Calculated properties

BaSnS$_2$ [#14] | an optimally tuned hybrid (PBE-based, with a spin-orbit correction) | min. direct gap minus E$_g$ (optimally tuned hybrid DFT): 0.15 eV
anti-NiAs-type niobium nitride | r²SCAN | ρ(300 K) for 8 nm × 8 nm wire (r2SCAN, SOC-corrected where applicable): 31.4 μΩ·cm | Drude relaxation time at 300 K: 28.5 fs | Ziman resistivity ρ$_e$-ph at T = 77 K (r²SCAN plus SOC correction, if any): 1.26 μΩ·cm | unscreened plasma frequency ω$_p$ from the r²SCAN functional: 3.10 eV | relative increase in electron-phonon resistivity with temperature at 300 K in r²SCAN (spin-orbit correction included, if any): 0.457 % per K | resistivity anisotropy ρ$_{max}$/ρ$_{min}$ (r2SCAN, with any spin-orbit correction): 1.27; vs experiment: NbN (Fm-3m): plasma energy 7.17 eV (film, 295 K, Drude-Lorentz fit to published optical spectra)
DyRu2B [Pnma] | r²SCAN | heat of formation: -0.51 eV per atom
BaPd$_2$Al [#59] | r²SCAN | volumetric mass density: 6.55 g/cm3 | decomposition energy (negative if stable): -8 meV atom⁻¹ | cohesive energy: 4.22 eV per atom | total DOS at the Fermi energy: 0.33 per eV per atom